A neutral vacant Ba site (site 1 of 2) in Ba₃Sc₂NbO₉ (space group #164) (30-atom cell) was studied in HSE06, where its density of states within about 0.4 eV of the Fermi level equals 0.487 states/eV per atom.
ilmenite-type calcium stannate was studied in HSE06, where its theoretical widest gap near the Fermi level equals 4.859 eV and its theoretical gap between filled and empty levels equals 4.859 eV. When CaSnO3 (R-3) is measured, the band gap is 4.4 eV (powder, optical absorption).
Within HSE06+D3(BJ), a two-dimensional structure of Nb₂Se₃ (space group #156) (3 layers) is found to have a density of states within about 0.2 eV of the Fermi level of 0.363 states/eV per atom.
Within r2SCAN, Ga on the Al site in NbCo₃Ni₃Al (space group #38) (1 in 4) is found to have a substitution energy of 0.69 eV.